Calculated properties

Calculations on tetragonal CsNaMn2As2 (cesium sodium manganese arsenide) (space group P4/nmm, no. 129) with r2SCAN yield a net magnetization of 0.0 μB per atom. With HSE06, we obtain for orthorhombic scandium oxychloride (space group Pmmn, no. 59) a computed band-gap energy of 6.0 eV. With r2SCAN, we obtain for tetragonal BaPt(CN)4 (space group P4/mmm, no. 123) an average volume per atom of 21 Å3/atom. With r2SCAN, we obtain for tetragonal Tl2WCl6 (thallium tungsten chloride) (space group I4/mmm, no. 139) a density of 5.47 g/cm³ and an E_coh per atom of 3.38 eV atom⁻¹. Calculations on tetragonal intermetallic Ta3Os (space group P4/mmm, no. 123) with r2SCAN yield a net magnetization of 0.0 μB per atom. With r2SCAN+rVV10, we obtain for trigonal Cs2VF6 (cesium vanadium fluoride) (space group P-3m1, no. 164) an average volume per atom of 18 Å3/atom. With r2SCAN, we obtain for cubic LiPaF6 (lithium protactinium fluoride) (space group Fm-3m, no. 225) an average volume per atom of 17 Å3/atom. With r2SCAN+U, we obtain for monoclinic NaCaVF5 (sodium calcium vanadium fluoride) (space group C2/m, no. 12) a formation enthalpy of -3.4 eV atom⁻¹. With PBE, we obtain for orthorhombic CsCuTe (cesium copper telluride) (space group Cmcm, no. 63) a density of 4.19 g/cm³, a ΔE vs. competing phases of 55 meV per atom and an E_coh per atom of 2.76 eV atom⁻¹. Calculations on cubic intermetallic ErScPt2 (space group Fm-3m, no. 225) with PBE yield a density of 12.86 g/cm³, a ΔE vs. competing phases of 53 meV per atom and a N(EF) of 0.57 per eV per atom. Experiment gives CuInS2 (I-42d) a volume of 21.22 Å³/atom (diffraction). Calculations on roquesite (copper indium sulfide) with PBE yield an average volume per atom of 22 Å3/atom. Calculations on orthorhombic NaAlVO4 (sodium aluminum vanadium oxide) (space group Cmc21, no. 36) with r2SCAN+U yield a formation enthalpy of -2.7 eV atom⁻¹.